Computed values

1. La3GeN2 [I4/mmm]: DFT-HSE06 (remark: doubtful: it includes the strain energy of another functional's geometry) formation energy -1.10 eV atom⁻¹
2. Co₈Cr [I4/mmm]: MEAM (force field) lowest zone-center optical phonon frequency (negative if imaginary) 142.7 1/cm
3. 6H-SiC [P6₃mc], started as P63mc (form 2): DFT-r2SCAN formation energy -0.36 eV atom⁻¹; vs measured: formation enthalpy = -65.2 kJ/mol (6H, 298 K)
4. PdCsC₂N₂Br [I4/mmm], at 4 GPa: DFT-PBEsol computed minimum vertical band gap 0.475 eV
5. SnZnCuAgTe₄ [Ama2]: PET-OMAD-S (machine-learned potential) bulk modulus 46 GPa
6. ScIn2Se4 [R-3m]: optB88-vdW N(E) within ~0.2 eV of EF 0.515 states/eV per atom
7. CuSrSeF [P4/nmm]: DFT-PBEsol computed minimum vertical band gap 1.298 eV; vs measured: CuSrSeF (P4/nmm): band gap = 2.8 eV (film, UV-vis-NIR optical transmission)
8. MoZrHfS₆ [P3̄1c]: rev-vdW-DF2 formation energy -1.32 eV atom⁻¹
9. CoAg₈ [I4/mmm]: SevenNet-l3i5 (machine-learned potential) (remark: not the ground state; without LO-TO splitting) highest Γ-point phonon frequency 150 1/cm
10. MnI₃ [P6₃/mcm], spins up-up-down-down: rev-vdW-DF2 net spin moment 0.00 μB per atom
11. NbBaP₂O₈ [P3̄m1]: SevenNet-0 (machine-learned potential) volume 15.3 Å3/atom
12. Ni₄CoFe [C2/m]: PBEsol+SOC N(E) within ~0.2 eV of EF 0.885 states/eV per atom, maximum local spin moment 2.654 μB, maximum magnitude of the site-projected orbital moment 0.072 μB
13. chalcopyrite-type SnZnP₂, +2% biaxial strain in the (001) plane, other dimensions held: DFT-r2SCAN computed minimum vertical band gap 1.006 eV; vs measured: unstrained SnZnP2 (chalcopyrite, I-42d): band gap = 1.66 eV (at Γ)
14. HfTa4N4 [I4/m]: PET-OMat-S (machine-learned potential) bulk modulus 291 GPa
15. Zn₂Cu₂Ca₃P₄ [P3̄m1]: DFT-PBEsol second-order elastic constant C44 41.09 GPa, νH 0.234, longitudinal wave speed cL in a polycrystal 5.924 km s⁻¹, isotropic aggregate VS 3.490 km s⁻¹, Debye characteristic temperature from elastic data 437.6 K
16. Pt₃Zn₃Rh₂ [C222]: DFT-PBEsol bulk modulus 217 GPa
17. RuMoSi [Pnma]: PET-OMat-S (machine-learned potential) volume 14.1 Å3/atom
18. Rb2MgMnF6 [Fm-3m], spins ferromagnetic: vdW-DF-cx maximum local spin moment 4.601 μB
19. In₂S₃ [Cm]: DFT-HSE06 volume 29.9 Å3/atom; vs measured: In2S3 (R-3c): volume = 21.83 Å³/atom (diffraction)
20. La₂HoO₄Cl [P4/mmm]: DFT-HSE06 computed band gap Eg 3.70 eV
21. ZrS₂ [R3̄m]: rev-vdW-DF2 computed band gap Eg 0.69 eV; vs measured: ZrS2 (P-3m1): band gap = 1.82 eV
22. PtMn₃Fe₂ [P3̄m1], -3.6% biaxial strain in the (0001) plane, other dimensions held: DFT-PBEsol N(E) within ~0.2 eV of EF 0.891 states/eV per atom, spin polarisation near the Fermi level 60.47 %, maximum local spin moment 2.429 μB, mean biaxial stress (tension positive) -24.39 GPa
23. PdNiCo₆ [Pm]: EAM (force field) volume 11.6 Å3/atom
24. RhCoW₂ [P1]: DFT-r2SCAN unit-cell edge length a 5.113 Å, b-axis lattice constant 5.432 Å, cell parameter along the c axis 6.927 Å, mass per unit volume 15.91 g cm⁻³, ⟨dNN⟩ 2.649 Å
25. rock-salt YN [Fm3̄m], +0.75% uniaxial strain along [001]: DFT (LDA) (remark: doubtful: the gap is so narrow that the bands may be crossed or inverted) computed band gap Eg 0.07 eV; vs measured: unstrained YN (Fm-3m): band gap = 1.5 eV
26. YbPd2Pt [P4/mmm]: DFT-PBEsol N(E) within ~0.2 eV of EF 0.953 states/eV per atom, average Fermi velocity 3.448 10⁵ m/s, Voigt–Reuss–Hill shear modulus 60.07 GPa, VRH Young's modulus 159.4 GPa, second-order elastic constant C11 206.4 GPa, second-order elastic constant C12 121.3 GPa
27. Ag₇Co [Fm3̄m], on the lattice of CoPd7: DFT-PBEsol net spin moment 0.14 μB per atom
28. V₂Ca₃O₈ [C2], on the lattice of Sr3V2O8: DFT (LDA) computed minimum vertical band gap 3.479 eV; vs measured: unstrained V2Ca3O8 (R3c): optical gap = 3.5 eV (fundamental absorption boundary, optical absorption)
29. Ga₂Ru₄MnMg [P4/mmm], at 5 GPa: DFT-PBEsol net spin moment 0.25 μB per atom
30. Cu₂As₂SeS [Pc]: rev-vdW-DF2 volume 17.7 Å3/atom
31. InK₄BrCl₄ [Cm], +2.4% biaxial strain in the (001) plane: AM05 (remark: doubtful) electron band mass 0.68 m_e
32. ZrScP₂ [R3̄m]: DFT-r2SCAN unit-cell edge length a 3.741 Å, cell parameter along the c axis 18.42 Å, mass per unit volume 4.420 g cm⁻³, ⟨dNN⟩ 2.649 Å, distance from phosphorus to the closest atom in its first coordination shell 2.647 Å, maximum first-shell bond length around phosphorus 2.653 Å